Computed values

* B2 MgAg: rVV10 isotropic shear modulus 27.7 GPa, isotropic Young's modulus 72.8 GPa, isotropic Poisson's ratio 0.316, elastic constant C11 83.0 GPa, elastic constant C12 57.2 GPa, elastic constant C13 57.2 GPa [experiment: C11 = 85.35 GPa (beta', single crystal, 200 K), C12 = 56 GPa (B2, single crystal, 298 K)]
* Ba (Im-3m): r2SCAN meta-GGA volume 65 Å³/atom [experiment: volume = 62.50 Å³/atom (5 K, diffraction)]
* α-MnMoO4 (C2/m): SCAN volume 14 Å³/atom [experiment: volume = 14.23 Å³/atom (diffraction)]
* ureyite (NaCrSi2O6): PBE0 spin moment of Cr 2.43 μB [experiment: ordered moment = 2.3 μB (for Cr)]
* C15 Laves phase CeIr2: optB86b-vdW spin moment of Ce 0.00 μB
* vacancy-ordered double perovskite Cs2TeBr6: RPBE computed least direct gap 2.52 eV
* NaTl-type LiIn: vdW-DF-cx volume 20 Å³/atom [experiment: volume = 19.53 Å³/atom (diffraction)]
* CsCl-type CsI (Pm-3m): BEEF-vdW TO phonon at Γ 48.2 cm⁻¹ [experiment: zone-centre TO phonon = 62 cm⁻¹ (infrared reflectivity oscillator fit)]
* Hg2SO4 (P2/c): HSE06+D3 computed band gap 3.4 eV
* zinc-blende ZnSe: vdW-DF-cx elastic constant C33 84.4 GPa, elastic constant C44 38.0 GPa, elastic constant C66 38.0 GPa [experiment: C44 = 44.1 GPa (cubic ZnS structure)]
* hexagonal ErSi2: rev-vdW-DF2 formation energy -0.5 eV/atom
* alpha-MnS (Fm-3m): revPBE volume 17 Å³/atom [experiment: volume = 17.82 Å³/atom (diffraction)]
* Mn2Mo3O8 (P63mc): revTPSS magnetic moment 0.0 μB/atom
* Pb4FeSb6S14 (P21/c): r²SCAN+D4, with PBEsol+U's ε∞ static dielectric constant 46 [experiment: static permittivity = 50 (jamesonite, 295 K, at 24 GHz)]
* ScSI (Pmmn): r²SCAN0 computed least direct gap 3.83 eV
* α-GeSe, geometry optimized at the r²SCAN+rVV10 level: r2SCAN meta-GGA (remark: of the electrons alone, at long wavelengths) refractive index 3.56, birefringence 0.190 [experiment: refractive index = 4.25 (at 589 nm)]
* Ba4Ge3S9Cl2 (P63): GGA-PBE lattice constant a 9.988 Å, lattice constant c 12.225 Å [experiment: a = 9.82, c = 12.054 Å (hexagonal)]
* CuHg(SeO3)2 (P21/c): revPBE (remark: it relaxed far from the starting structure) formation energy -0.5 eV/atom
* Rh2VSn (I4/mmm): PET-OMat (a learned potential that was trained on PBE), at its own relaxed structure and not DFT's volume 15 Å³/atom [experiment: volume = 15.04 Å³/atom (diffraction)]
* RuIn3 (P42/mnm): r²SCAN0 formation energy -0.4 eV/atom
* RbTiO(PO4) (Pna21): rev-vdW-DF2 lattice constant a 13.007 Å, lattice constant b 6.535 Å, lattice constant c 10.576 Å [experiment: a = 12.963, b = 6.503, c = 10.562 Å (293 K, diffraction, on the paper's own axes)]
* K2ReH9 (P-62m): GGA-PBEsol lattice constant a 9.444 Å, lattice constant c 5.487 Å [experiment: a = 9.607, c = 5.508 Å (diffraction)]
* hcp Tc: revPBE+D3 bulk modulus 326 GPa [experiment: bulk modulus = 281 GPa]
* ilmenite MgTiO3: r²SCAN+D3 computed least direct gap 4.10 eV [experiment: band gap = 3.7 eV (298 K)]
* rock-salt BaSe: PBE0 (remark: without LO-TO splitting) highest zone-center phonon 105 cm-1 [experiment: highest zone-centre phonon = 100 cm⁻¹ (infrared reflection TO mode)]
* cubic Laves phase ScAl2, structure relaxed at the r²SCAN level: RPA formation energy -0.5 eV/atom [experiment: formation enthalpy = -141.6 kJ/mol (reaction calorimetry)]
* CsCl-type ScRu: optB88-vdW volume 16 Å³/atom [experiment: volume = 16.43 Å³/atom (diffraction)]
* Ti5Si3 (P63/mcm): r²SCAN-L magnetic moment 0.0 μB/atom
* C15 TmPt2: MS2 volume 18 Å³/atom [experiment: volume = 17.97 Å³/atom (diffraction)]
* Co2MnSn (Fm-3m): r2SCAN meta-GGA formation energy -0.1 eV/atom [experiment: formation enthalpy = -62.5 kJ/mol (give or take 0.029, at 298 K, by direct synthesis calorimetry)]
* Ba(N3)2 (P21/m): DFT-LDA volume 15 Å³/atom
* YbB6 (Pm-3m): optB88-vdW computed band gap 0.0 eV [experiment: band gap = 0.32 eV (cubic hexaboride (CsCl-type arrangement), single crystal, 30 K, ARPES with K-dosing and non-parabolic dispersion fits)]